DFT results

* In2CdF4 in I4/mmm, +3.6% biaxial strain in the (001) plane: optB88-vdW (remark: without LO-TO splitting) highest-frequency Γ mode without LO–TO splitting 342 cm⁻¹
* TiAu2 in I4/mmm, -2.4% biaxial strain in the (100) plane: PBEsol (remark: without LO-TO splitting) highest-frequency Γ mode without LO–TO splitting 245 cm⁻¹
* monoclinic CuF6GaNa2 in C2/m: SevenNet-l3i5 (machine-learned potential) (remark: without LO-TO splitting) highest-frequency Γ mode without LO–TO splitting 519 cm⁻¹
* rhombohedral Ni2PdSn4 in R-3m, at p = 12 GPa: PBEsol (remark: without LO-TO splitting) highest-frequency Γ mode without LO–TO splitting 262 cm⁻¹
* orthorhombic AsGeSe in Pnna: PET-OMat-S+D3(BJ) (machine-learned potential) (remark: without LO-TO splitting) highest-frequency Γ mode without LO–TO splitting 314 cm⁻¹
* tetragonal BaCa2OSb2Sr in I4mm, (001) biaxial strain, ε∥ = -3.6%, ε⊥ = 0: r²SCAN (remark: without LO-TO splitting) highest-frequency Γ mode without LO–TO splitting 333 cm⁻¹
* rhombohedral Cd5SSe5Zn in R3, biaxially strained by +1% in the (0001) plane: PBEsol (remark: without LO-TO splitting) highest-frequency Γ mode without LO–TO splitting 267 cm⁻¹
* GaB4N3P2 in Imm2: r²SCAN (remark: without LO-TO splitting) highest-frequency Γ mode without LO–TO splitting 997 cm⁻¹
* Pb2Cd2S3Te in Pm: HISS (remark: without LO-TO splitting) highest-frequency Γ mode without LO–TO splitting 300 cm⁻¹
* monoclinic O12Se3Te in P2: PBEsol (remark: without LO-TO splitting) highest-frequency Γ mode without LO–TO splitting 733 cm⁻¹
* cubic I6K2LiY in Fm-3m: HSE06 (remark: without LO-TO splitting) highest-frequency Γ mode without LO–TO splitting 192 cm⁻¹
* tetragonal AlIn2N4Y in I-4: LDA (remark: without LO-TO splitting) highest-frequency Γ mode without LO–TO splitting 649 cm⁻¹
* trigonal ordered Sc0.5Ga0.25Al0.25N in P3m1: r²SCAN (remark: without LO-TO splitting) highest-frequency Γ mode without LO–TO splitting 762 cm⁻¹
* Ga2AlB2N5 in Cm: r²SCAN (remark: without LO-TO splitting) highest-frequency Γ mode without LO–TO splitting 1032 cm⁻¹
* trigonal Na2P2Th in P-3m1: LDA+SOC (remark: without LO-TO splitting) highest-frequency Γ mode without LO–TO splitting 263 cm⁻¹
* trigonal CLaN2O2Y in P3m1, at p = 15 GPa: r²SCAN (remark: without LO-TO splitting) highest-frequency Γ mode without LO–TO splitting 2209 cm⁻¹
* trigonal AgCl6IrK2 in P-3m1, -0.5% uniaxial deformation along [1-100]: Hartree-Fock (remark: without LO-TO splitting) highest-frequency Γ mode without LO–TO splitting 316 cm⁻¹
* ScCuS2 in R-3m: HSE06 (remark: without LO-TO splitting) highest-frequency Γ mode without LO–TO splitting 428 cm⁻¹
* monoclinic Br2PtS in P2_1/m, biaxially strained by -1% in the (100) plane: rVV10 (remark: without LO-TO splitting) highest-frequency Γ mode without LO–TO splitting 365 cm⁻¹
* K2La2SSe3 in P3m1: PBEsol (remark: without LO-TO splitting) highest-frequency Γ mode without LO–TO splitting 233 cm⁻¹
* tetragonal BrLaTe in P4/nmm: r²SCAN (remark: without LO-TO splitting) highest-frequency Γ mode without LO–TO splitting 170 cm⁻¹
* tetragonal ordered TiZn0.75Hg0.25 in I4/mmm: r²SCAN (remark: without LO-TO splitting) highest-frequency Γ mode without LO–TO splitting 260 cm⁻¹
* α-silver gallate in R-3m, -2% uniaxial deformation along [0001]: r²SCAN (remark: without LO-TO splitting) highest-frequency Γ mode without LO–TO splitting 698 cm⁻¹; vs lab value: unstrained AgGaO2 (3-layer polytype, R-3m): highest zone-centre phonon 674 cm⁻¹ (powder, Raman)
* cubic ordered Mg0.5Cd0.5Cu in Fm-3m: r²SCAN (remark: without LO-TO splitting) highest-frequency Γ mode without LO–TO splitting 254 cm⁻¹
* CuAu-ordered CuInS2 in P-4m2, +3% biaxial strain in the (100) plane: r²SCAN (remark: without LO-TO splitting) highest-frequency Γ mode without LO–TO splitting 292 cm⁻¹; vs lab value: unstrained CuInS2 (I-42d): highest zone-centre phonon 328 cm⁻¹ (infrared spectroscopy)
* Cd2Sn2P3Sb in C2, +3% biaxial strain in the (010) plane: r²SCAN (remark: without LO-TO splitting) highest-frequency Γ mode without LO–TO splitting 312 cm⁻¹
* W2NbCN2 in Imm2: PBEsol (remark: without LO-TO splitting) highest-frequency Γ mode without LO–TO splitting 722 cm⁻¹
* monoclinic BrI2KSn in P2_1/m: r²SCAN+rVV10 (remark: without LO-TO splitting) highest-frequency Γ mode without LO–TO splitting 200 cm⁻¹
* rhombohedral La2MgO6Si in R-3: r²SCAN+D3(BJ) (remark: without LO-TO splitting) highest-frequency Γ mode without LO–TO splitting 785 cm⁻¹
* triclinic ordered Mg0.5Cd0.5GeP1.5As0.5 in P1: r²SCAN (remark: without LO-TO splitting) highest-frequency Γ mode without LO–TO splitting 379 cm⁻¹
* ScSi2TaO8 in I-4: PBEsol (remark: without LO-TO splitting) highest-frequency Γ mode without LO–TO splitting 881 cm⁻¹
* monoclinic AcRb2Se4Y in P2/m: SevenNet-l3i5 (machine-learned potential) (remark: without LO-TO splitting) highest-frequency Γ mode without LO–TO splitting 156 cm⁻¹